DFT results

Calculations on β-strontium disilicide (space group #141) ((001)-plane biaxial strain: +1.5%) with PET-OMAD-S (machine-learned potential) yield a volume per atom of 23 A^3/atom. Measurements on unstrained SrSi2 (I41/amd) find a volume of 22.63 Å³/atom (diffraction).

With GGA-PBE, we obtain for ordered Si0.75Sn0.25 (space group #115) (remark: without LO-TO splitting) a highest-frequency Γ mode without LO–TO splitting of 443 cm^-1.

With GGA-PBEsol, we obtain for CrTaNb4N6 (space group #156) (in the TiTaNb4N6 lattice) a total magnetic moment per atom of 0.0 μB/atom.

With GGA-PBEsol, we obtain for ZrPbSi3Ge5 (space group #1) a formation energy from the elements of 0.1 eV per atom.